{"compound": "orthorhombic RbSc2Cl7", "space_group": "No. 65", "system": "+3% biaxial (001) strain at constant perpendicular cell length", "method": "vdW-DF3-opt2", "calculated band gap [eV]": 2.4}
{"compound": "LaSi2Al2", "space_group": "I4/mmm", "system": "on the lattice of LaGa2Al2", "method": "HISS", "calculated band gap [eV]": 0.0}
{"compound": "monoclinic Li2CdSnS3Se", "space_group": "No. 8", "method": "hybrid DFT (HSE06)", "calculated band gap [eV]": 2.7}
{"compound": "tetragonal BeCdO2", "space_group": "No. 122", "system": "-1% [100] uniaxial strain", "method": "hybrid DFT (HSE06)", "calculated band gap [eV]": 2.9}
{"compound": "Pd3In", "space_group": "Pm-3m", "system": "+1.5% biaxial strain in the (111) plane", "method": "DFT (r2SCAN)", "calculated band gap [eV]": 0.0}
{"compound": "hexagonal SrMgAl4", "space_group": "No. 191", "method": "hybrid DFT (HSE06)", "calculated band gap [eV]": 0.0}
{"compound": "MgGeN2", "space_group": "R-3m", "system": "-3% biaxial strain in the (10-10) plane, other dimensions held", "experimental value": "MgGeN2 (Pna21): band gap = 4.28 eV (film, optical transmittance)", "method": "EV93", "calculated band gap [eV]": 3.1}
{"compound": "Mg2Sc2S2Se3", "space_group": "P-3m1", "method": "DD-RSH-CAM", "calculated band gap [eV]": 2.7}
{"compound": "tetragonal K2WOCl5", "space_group": "No. 107", "method": "HSEsol", "calculated band gap [eV]": 0.0}
{"compound": "tetragonal RuCuZn", "space_group": "No. 129", "system": "lattice fixed to that of RuCuAl", "method": "hybrid DFT (HSE06)", "calculated band gap [eV]": 0.0}
{"compound": "SiSe2F5", "space_group": "C2/m", "system": "+0.75% shear strain between [100] and [010]", "method": "v2-sregTM", "calculated band gap [eV]": 0.0}
{"compound": "tetragonal TiRhAl2", "space_group": "No. 139", "system": "under an applied pressure of 4.5 GPa", "method": "HISS", "calculated band gap [eV]": 0.0}